First-principles data

Ga4AlN4As in I-4m2 | DFT (r2SCAN) | volume 13.0 Å³/atom
NaMgCuF6 in P312 | SevenNet-l3i5 (machine-learned potential) | bulk modulus 40 GPa
SrAg in Pm-3m | hybrid DFT (HSE06) | volume 30.9 Å³/atom; vs experimental value: SrAg (Pnma): volume = 31.64 Å³/atom (diffraction)
MgSnN2 in P3m1 | PET-OMAD-S (machine-learned potential) | bulk modulus 122 GPa
MgPd2Ag in P4/mmm | DFT-PBEsol | density of states within about 0.2 eV of the Fermi level 0.230 states/eV per atom | mean Fermi velocity 8.284 10⁵ m/s | shear modulus (Hill average) 32.18 GPa | Young's modulus (Hill average) 89.09 GPa | elastic constant C11 132.2 GPa | elastic constant C12 123.0 GPa
SrMgCu2Si2 in P-3m1 | DFT-PBEsol | density of states within about 0.2 eV of the Fermi level 0.397 states/eV per atom | shear modulus (Hill average) 52.03 GPa | Young's modulus (Hill average) 127.4 GPa | elastic constant C11 181.8 GPa | elastic constant C12 46.44 GPa | elastic constant C13 37.33 GPa
ScTiSnN in P-3m1 | DFT-PBEsol | phonon-limited resistivity at 300 K 19.3 μΩ cm
TaRuNiCu in Pmmm | DFT (r2SCAN) | volume 13.2 Å³/atom